Computed values

* Co<sub>2</sub>MoTiSi<sub>2</sub>(101) (space group I-42d, #122), ISPIN = 1: r²SCAN+rVV10 specific surface energy 3.16 J m-2
* NbAlPtO<sub>6</sub> (space group P312, #149): DFT (r2SCAN) volume per atom 10.3 Å^3/atom
* SrO (space group P6<sub>3</sub>/mmc, #194), ISPIN = 1: DFT (r2SCAN) volume per atom 20.3 Å^3/atom [expt.: SrO (Fm-3m): volume 17.01 Å³/atom (diffraction)]
* Cu<sub>5</sub>Co<sub>3</sub> (space group R-3m, #166): DFT (PBEsol) calculated band gap 0.00 eV
* Pt<sub>2</sub>Y<sub>2</sub>Te<sub>5</sub> (space group Pna2<sub>1</sub>, #33), ISPIN = 1: r²SCAN+rVV10 E<sub>f</sub> -0.95 eV/atom
* NbCoBaN<sub>3</sub> (space group P2<sub>1</sub>/m, #11): the learned potential PET-OMATPES, at its own relaxed structure and not DFT's volume after relaxation with a machine learning potential 15.90 Å^3/atom, MLIP formation energy (MLIP-relaxed structures) -0.660 eV/atom, MLIP energy above competing phases (MLIP-relaxed structures) 185 meV atom⁻¹
* BaFe2O3 (space group I41/amd): hybrid DFT (HSE06) site magnetic moment (max.) 3.40 Bohr magnetons, magnetization 0.00 T, energy gain of the FM state over the most stable alternative spin configuration -53 meV per magnetic atom
* CuLaBaF<sub>7</sub> (space group P1, #1): DFT (r2SCAN) ρ 5.43 g/cm^3, energy of cohesion 5.18 eV/atom
* Al<sub>2</sub>Na<sub>2</sub>K<sub>3</sub>RbH<sub>12</sub> (space group P4/nmm, #129): DFT (r2SCAN) E<sub>f</sub> -0.34 eV/atom
* MnV<sub>5</sub>Nb<sub>2</sub>SiB<sub>4</sub>(001) (space group Imm2, #44): DFT (r2SCAN) specific surface energy 1.44 J m-2
* PdCuO<sub>2</sub> (space group Fmmm, #69): r²SCAN+U site magnetic moment (max.) 0.63 Bohr magnetons, magnetization 0.00 T, energy gain of the FM state over the most stable alternative spin configuration -32 meV per magnetic atom
* RuLiGe (space group Cmcm, #63): r²SCAN+DMFT at 600 K with a fixed double counting, paramagnetic band gap of the paramagnetic state from DMFT 0.0 eV, mass enhancement m*/m from DFT+DMFT 1.11, coefficient of the T-linear electronic heat capacity per formula unit in DMFT 2.3 mJ/(mol K²), largest DMFT instantaneous local moment m<sub>inst</sub> along the spin quantisation axis 1.42 Bohr magnetons, DMFT long-time local moment along one axis in the paramagnetic state, maximum over sites 0.06 Bohr magnetons
* MoNbSr<sub>2</sub>O<sub>6</sub> (space group I4/m, #87): DFT (r2SCAN) total magnetic moment per atom 0.00 μB per atom
* Nb<sub>4</sub>Fe<sub>2</sub>O<sub>13</sub> (space group C2/m, #12): hybrid DFT (HSE06) total magnetic moment per atom 0.00 μB per atom
* YGeRuO<sub>6</sub> (space group P312, #149): r²SCAN+rVV10 ρ 5.63 g/cm^3, energy of cohesion 5.78 eV/atom
* VRu<sub>3</sub>Ca<sub>4</sub>O<sub>14</sub> (space group C2, #5): r²SCAN+U bulk modulus B<sub>0</sub> 156 GPa